Calculated properties

formula, symmetry, theory, result, expt.
pyrite-type PtSb2, Pa-3, optB88-vdW, longitudinal sound velocity 4.12 km/s; transverse sound velocity 2.30 km/s; Debye characteristic temperature 263 K, "Debye temperature 325 K (single crystal, 300 K, calorimetric, approximate, heat capacity)"
Ni3Sn-type Mg0.75Cd0.25, -, OFR2, longitudinal sound velocity 4.70 km/s; transverse sound velocity 2.65 km/s; Debye characteristic temperature 319 K, "Debye temperature 290 K (calorimetric, low-temperature limit)"
orthorhombic lanthanum tritelluride, "Cmcm, #63", optB88-vdW, longitudinal sound velocity 3.19 km/s; transverse sound velocity 1.76 km/s; Debye characteristic temperature 173 K, "Debye temperature 180.4 K (single crystal, calorimetric, relaxation calorimetry)"
beta-brass (CuZn), Pm-3m, r²SCAN+rVV10, longitudinal sound velocity 4.77 km/s; transverse sound velocity 2.20 km/s; Debye characteristic temperature 287 K, "Debye temperature 252 K (β' (CsCl type), from Mössbauer second-order Doppler shift, about 49 at.% Zn, 67Zn Mössbauer second-order Doppler)"
LiH, Fm-3m, rev-vdW-DF2, longitudinal sound velocity 10.6 km/s; transverse sound velocity 7.23 km/s; Debye characteristic temperature 1168 K, "longitudinal speed of sound 10.15 km/s (polycrystal, 298 K, 7Li isotope, Voigt average of single-crystal constants, ultrasound), transverse speed of sound 6.83 km/s (polycrystal, 298 K, 7Li isotope, Voigt average of single-crystal constants, ultrasound), Debye temperature 1083 K (300 K, from elastic constants, from ultrasonic elastic constants)"
CsCl-type CsI, Pm-3m, rVV10, longitudinal sound velocity 2.43 km/s; transverse sound velocity 1.39 km/s; Debye characteristic temperature 127 K, "longitudinal speed of sound 2.212 km/s (CsCl structure, polycrystal, derived from elastic constants and density, VRH average), transverse speed of sound 1.276 km/s (CsCl type, 286 K, Hill average of single-crystal elastic constants, ultrasonic pulse), Debye temperature 124 K (single crystal)"
cubic cadmium difluoride, -, vdW-DF3-opt2, longitudinal sound velocity 4.81 km/s; transverse sound velocity 2.20 km/s; Debye characteristic temperature 306 K, "longitudinal speed of sound 4.829 km/s (fluorite, 295 K, Hill average of single-crystal constants, ultrasonic pulse), transverse speed of sound 2.26 km/s (fluorite, 295 K, Hill average of single-crystal constants, ultrasonic pulse), Debye temperature 337 K (fluorite, from elastic constants)"
Yb, Fm-3m, PBE+D3, longitudinal sound velocity 2.10 km/s; transverse sound velocity 1.20 km/s; Debye characteristic temperature 110 K, "Yb (fcc, Fm-3m): longitudinal speed of sound 1820 m/s; Yb (phase not stated): Debye temperature 118 K (low-temperature limit)"
Cd2Re2O7, Fd-3m, BEEF-vdW, longitudinal sound velocity 5.54 km/s; transverse sound velocity 3.00 km/s; Debye characteristic temperature 427 K, Debye temperature 458 K
hcp rhenium, "P63/mmc, #194", DFT (r2SCAN), longitudinal sound velocity 5.49 km/s, "longitudinal speed of sound 5360 m/s (hcp, 293 K)"
stibnite diantimony trisulfide, -, vdW-DF-cx, longitudinal sound velocity 3.53 km/s; transverse sound velocity 2.02 km/s; Debye characteristic temperature 226 K, Debye temperature 310 K (orthorhombic)
211 MAX phase Nb2AlC, -, BEEF-vdW, longitudinal sound velocity 7.21 km/s; transverse sound velocity 4.27 km/s; Debye characteristic temperature 573 K, "longitudinal speed of sound 7.125 km/s (polycrystal, ultrasonic speeds of sound), transverse speed of sound 4.306 km/s (polycrystal, ultrasonic speeds of sound), Debye temperature 577 K (polycrystal, from elastic constants, ultrasonic speeds of sound)"